Calculations on Ir3 Sn7 (#229) with r2SCAN (remark: without LO-TO splitting) yield a highest Γ-point phonon frequency of 229 cm^-1.
With r2SCAN+rVV10, we obtain for As2 Cu1 Sb1 (#122) (remark: without LO-TO splitting) a highest Γ-point phonon frequency of 236 cm^-1.
Calculations on Ca1 O6 V2 (#15) with r2SCAN (remark: without LO-TO splitting) yield a highest Γ-point phonon frequency of 987 cm^-1. As measured, Ca1 O6 V2 (C2/m) has a highest zone-centre phonon of 958 cm⁻¹ (powder, Raman spectroscopy).
Calculations on Cd1 Cu1 F4 (#140) with r2SCAN (remark: without LO-TO splitting) yield a highest Γ-point phonon frequency of 504 cm^-1.
Calculations on Fe1 Mn1 Ni1 O4 (#74) with r2SCAN+U (remark: has imaginary modes; without LO-TO splitting) yield a highest Γ-point phonon frequency of 693 cm^-1.
With r2SCAN, we obtain for Mo1 O3 (#176) (remark: without LO-TO splitting) a highest Γ-point phonon frequency of 1046 cm^-1. Experimentally, Mo1 O3 (Pnma) has a highest zone-centre phonon of 1000 cm⁻¹ (298 K, b_u Mo-O1 stretch, infrared spectroscopy).
With r2SCAN+rVV10, we obtain for Ag2 In2 S1 Se3 (#5) (remark: without LO-TO splitting) a highest Γ-point phonon frequency of 312 cm^-1.
Calculations on Al2 O6 Si1 Zn1 (#15) with r2SCAN (remark: without LO-TO splitting) yield a highest Γ-point phonon frequency of 1145 cm^-1.
Calculations on Ba1 Ga1 O6 Te1 (#163) with r2SCAN (remark: without LO-TO splitting) yield a highest Γ-point phonon frequency of 687 cm^-1.
Calculations on Ce1 F6 Rb3 (#225) with r2SCAN+U (remark: has imaginary modes; without LO-TO splitting) yield a highest Γ-point phonon frequency of 483 cm^-1.
Calculations on CrAsS3 (Pnma) with r2SCAN+rVV10 (remark: without LO-TO splitting) yield a highest Γ-point phonon frequency of 393 cm^-1.
With r2SCAN+U, we obtain for B2 Ni1 O6 Pt1 (#148) (remark: without LO-TO splitting) a highest Γ-point phonon frequency of 1295 cm^-1.